Calculated properties

Q: What does optPBE-vdW give for MgV₂I₆ (space group C2/m)?
A: The volume is 34.2 Å³ per atom.

Task: estimate the MACE-MPA-0 (machine-learned potential) result for VAl (space group Cm).
Answer: volume 14.4 Å³ per atom

Task: estimate the r²SCAN result for MnP-type PtSi.
Answer: lattice constant a 5.607 Å, lattice constant b 3.611 Å, lattice constant c 5.957 Å, density 12.29 g/cm³, mean distance to the nearest neighbour 2.416 Å and mean distance from Si to its 8 nearest neighbours 2.611 Å
As measured, it has a = 5.93 Å (oP8, on the paper's own axes) and a density of 12.394 g/cm³ (MnP type, X-ray density).

Q: What does GGA-PBEsol give for ScY4N5 (space group I4/m) (on the lattice of ScIn4N5) (remark: without LO-TO splitting)?
A: The highest zone-center phonon frequency is 577 cm⁻¹.

Task: estimate the SevenNet-0 (machine-learned potential) result for Li4Sr3Ge2N6 (space group C2/m).
Answer: volume 13.3 Å³ per atom
When it is measured, the volume is 12.94 Å³/atom (diffraction).

Q: What does LDA give for Pb7Si (space group R3m)?
A: The volume is 34.7 Å³ per atom.

Task: estimate the LDA+U result for GdGaAl₃ (space group I4mm).
Answer: volume 18.7 Å³ per atom

Q: What does LDA give for WIr5Al4 (space group P4/mmm)?
A: The calculated band gap is 0.00 eV.

Task: estimate the HSE result for BaSbAs (space group Amm2) (remark: doubtful).
Answer: density of states within about 0.2 eV of the Fermi level 0.239 states/eV per atom

Task: estimate the LDA result for InGa₃AlAs₅ (space group R3m) (remark: doubtful: it includes the strain energy of another functional's geometry).
Answer: formation energy -0.30 eV per atom

Task: estimate the rVV10 result for WSeTe (space group C2/m) (-2% biaxial strain in the (100) plane).
Answer: volume 24.1 Å³ per atom

Task: estimate the rMGGAC result for CsZnAs (space group P6̄m2) (remark: doubtful).
Answer: hole mass (harmonic mean over directions) 0.255 m_e

Task: estimate the r²SCAN result for KAgO₂ (space group C2/c) (biaxial ε_∥ = +1%, (001) plane) (remark: without LO-TO splitting).
Answer: highest zone-center phonon frequency 595 cm⁻¹

Task: estimate the GGA-PBEsol result for ordered BaS₀.₅Te₀.₅ (space group R3m).
Answer: volume 36.4 Å³ per atom

Task: estimate the MS-B86bl result for CuMnAs (space group P4/nmm) (biaxial ε_∥ = -2%, (001) plane) (remark: not the ground state).
Answer: net magnetic moment 1.05 μB per atom

Task: estimate the N12 result for Sc2InAlN4 (space group P2/m) (remark: without LO-TO splitting).
Answer: highest zone-center phonon frequency 681 cm⁻¹

Q: What does HISS give for stannite-type Cu₂ZnSnSe₄ (uniaxial strain ε = -2.4% along [110])?
A: The calculated smallest direct gap is 1.185 eV, the energy relative to the unstrained cell is 3.810 meV/atom and the uniaxial stress, positive in tension is -2.160 GPa.
When unstrained Cu2ZnSnSe4 (I-4) is measured, the band gap is 0.96 eV (300 K, direct, optical absorption).

Task: estimate the GGA-PBEsol result for Au3Al (space group Imm2).
Answer: density 15.52 g/cm³, mean distance to the nearest neighbour 2.636 Å, lattice constant a 2.991 Å, lattice constant b 9.269 Å and lattice constant c 4.768 Å

Q: What does r²SCAN give for ScCu₂Ga₃ (space group P6/mmm)?
A: The density of states within about 0.2 eV of the Fermi level is 0.277 states/eV per atom.

Q: What does HSE give for Ga₂Al₅P₄As₃ (space group R3m)?
A: The calculated band gap is 1.83 eV.

Q: What does EAM (force field) give for L10 NiFe (shear strain of +1.2% between the [001] and [100] directions) (remark: without LO-TO splitting)?
A: The highest zone-center phonon frequency is 298 cm⁻¹.

Q: What does GGA-PBEsol give for Sc₂IrAg (space group P4/mmm)?
A: The elastic Debye temperature is 261.1 K.

Task: estimate the r2SCAN+SOC result for Ca₂Fe₂OS₂F₂ (space group I4/mmm).
Answer: calculated band gap 0.00 eV

Task: estimate the GGA-PBEsol result for MgAu₅As (space group P4/mmm).
Answer: volume 18.1 Å³ per atom

Q: What does r2SCAN+D3(BJ) give for Ge7C (space group Amm2)?
A: The volume is 19.8 Å³ per atom.

Q: What does TM give for Hf₄GaPC₂ (space group P6̄m2)?
A: The density of states within about 0.2 eV of the Fermi level is 0.365 states/eV per atom.

Task: estimate the vdW-DF3-opt1 result for RhCuAs (space group F4̄3m).
Answer: bulk modulus 157 GPa

Q: What does r²SCAN give for Pt₂NiRu₅ (space group I4/mmm) (lattice fixed to that of Co₂NiRu₅) (remark: without LO-TO splitting)?
A: The highest zone-center phonon frequency is 278 cm⁻¹.

Q: What does PET-MAD-S 1.6+D3(BJ) (machine-learned potential) give for HfSnS₂Se₂ (space group P3̄m1) (biaxial ε_∥ = -0.5%, (0001) plane)?
A: The volume is 23.9 Å³ per atom.

Task: estimate the r²SCAN result for AgAl₃ (space group P2/c).
Answer: electron-phonon coupling constant λ 0.445 and electrons' mean free path at 300 K 13.29 nm

Task: estimate the HSE result for Mg2PtZn (space group P4/mmm).
Answer: formation energy -0.55 eV per atom

Task: estimate the r²SCAN result for HfZrRh₂P₂ (space group R3m).
Answer: volume 17.5 Å³ per atom